Compound, Space group, System, Theory, Remark, Volume per atom [Å^3/atom], experiment
HgCd₄S₄Te, Cm, +0.8% equibiaxial strain in (001), PBEsol, -, 27, -
indium gallium aluminum antimonide (InGaAl₃Sb₅), Cm, -0.8% equibiaxial strain in (001), PBEsol, -, 30, -
cesium sodium phosphide (CsNa₂P), R3̄m, -, PET-OMat-S (machine-learned potential), -, 34, -
Cd3Al2Se6, R3, -, MACE-MPA-0 (machine-learned potential), -, 29, -
Co₆CuAu intermetallic, P2/m, -, PET-OMat-S (machine-learned potential), -, 12, -
Hf2CdC, Cmcm, -, PET-OMAD-S (machine-learned potential), -, 17, -
titanium sulfide (TiS₂), Pa3̄, -, GFN1-xTB (tight binding), -, 17, TiS2 (C2/m): volume = 39.12 Å³/atom (diffraction)
Ni₃AuSn₂ intermetallic, P6₃/mmc, -0.75% equibiaxial strain in (0001), MACE-MPA-0 (machine-learned potential), -, 17, -
hexagonal Gd₂O₃, P3̄m1, +1.5% equibiaxial strain in (101̄0), MACE-MPA-0 (machine-learned potential), -, 15, unstrained Gd2O3 (Ia-3): volume = 15.70 Å³/atom (diffraction)
Ga₄In₂Te₃S₃, Cm, -, r²SCAN+D3(BJ), -, 27, -
AuCu3Sn4, C2/m, -0.8% biaxial strain in the (100) plane, PBEsol, -, 19, -
MoHfSi₂C₄, P3m1, -, LDA, -, 12, -
L10 CoPt, P4/mmm, -1.5% biaxial strain in the (001) plane, LDA, -, 12, unstrained CoPt (P4/mmm): volume = 13.34 Å³/atom (diffraction)
CoPt2Ni9, P-3m1, -1% biaxial strain in the (0001) plane, PET-OMat-S (machine-learned potential), -, 12, -
bcc SF6, Im-3m, at 2 GPa, rev-vdW-DF2, doubtful: two programs disagree under rev-vdW-DF2, 13, SF6 (C2/m) at ambient pressure: volume = 12.64 Å³/atom (diffraction)
Mo₃NbS₇Se, P3m1, -, r²SCAN+D3(BJ), -, 19, -